DFT results

Compound  Space group  System  Method  Result  experiment
Rb<sub>2</sub>BeO<sub>2</sub>  Ibam, #72  -  r²SCAN  mean atomic volume 17.0 Å³/atom  -
CrBe<sub>3</sub>  P6<sub>3</sub>/mmc, #194  -  r²SCAN  maximum atomic magnetic moment μ<sub>max</sub> 1.99 μB; saturation magnetic polarisation J<sub>s</sub> 0.00 T; magnitude of the spin polarisation P at the Fermi energy 0.0 %; lowest energy among non-FM spin configurations, referenced to FM -98 meV per magnetic atom  -
RbAuSe<sub>3</sub>  C2/c, #15  -  HSE  calculated minimum vertical gap between the valence and conduction bands 1.20 eV  -
WReF<sub>8</sub>  P4/mmm, #123  -  HSE  formation energy -2.22 eV/atom  -
LiMnO<sub>2</sub>  P2<sub>1</sub>/c, #14  -  r²SCAN  volumetric mass density 4.29 g/cm3; atomisation energy per atom 4.79 eV/atom  LiMnO2 (orthorhombic, Pmmn): density 4.2 g/cm³
ScSiB  P6<sub>3</sub>/mmc, #194  no spin  r²SCAN  compression modulus 145 GPa  -
Ba<sub>3</sub>Co<sub>2</sub>O<sub>6</sub>(O<sub>2</sub>)  P2/m, #10  -  r2SCAN+U  volumetric mass density 5.82 g/cm3  -
EuMnSbF  P4/nmm, #129  -  r2SCAN+U, with Eu²⁺ and U = 5 eV  E<sub>g</sub> (r2SCAN+U, 4f electrons included) 0.77 eV  -
Y<sub>2</sub>Cu<sub>2</sub>O<sub>5</sub>  Pna2<sub>1</sub>, #33  -  r²SCAN  mean atomic volume 13.1 Å³/atom  volume 13.05 Å³/atom (diffraction)
LiFeAlH6  F-43m  -  HSE  calculated minimum vertical gap between the valence and conduction bands 4.17 eV  -
TlCrCl<sub>3</sub>  C2/c, #15  -  r2SCAN+U  volumetric mass density 4.82 g/cm3; decomposition energy ΔE<sub>d</sub> (compound minus competing phases) -5 meV atom⁻¹  -
LiCu<sub>2</sub>AsSe<sub>4</sub>  I-4, #82  -  r²SCAN  mean atomic volume 21.9 Å³/atom  -
Be(HF<sub>2</sub>)<sub>2</sub>  I-42d, #122  -  GGA-PBE  formation energy -2.27 eV/atom  -
Ce2RhPt4Si3  P4/nmm  -  r²SCAN  volumetric mass density 11.55 g/cm3; decomposition energy ΔE<sub>d</sub> (compound minus competing phases) -18 meV atom⁻¹; atomisation energy per atom 6.18 eV/atom; DOS at E<sub>F</sub> 0.86 per eV per atom  -
ScZr<sub>2</sub>Cl<sub>7</sub>  P312, #149  -  r2SCAN+rVV10  magnetic moment 0.00 Bohr magnetons per atom  -
Gd<sub>2</sub>CF<sub>2</sub>  P-3m1, #164  -  r²SCAN  shear modulus of elasticity 68 GPa; Young modulus 170 GPa  -